We ran DFT (LDA) on rock-salt NaCl (space group Fm-3m) and found that its volume is 20.7 Å³ per atom. In experiments on it, the volume is 22.43 Å³/atom (diffraction).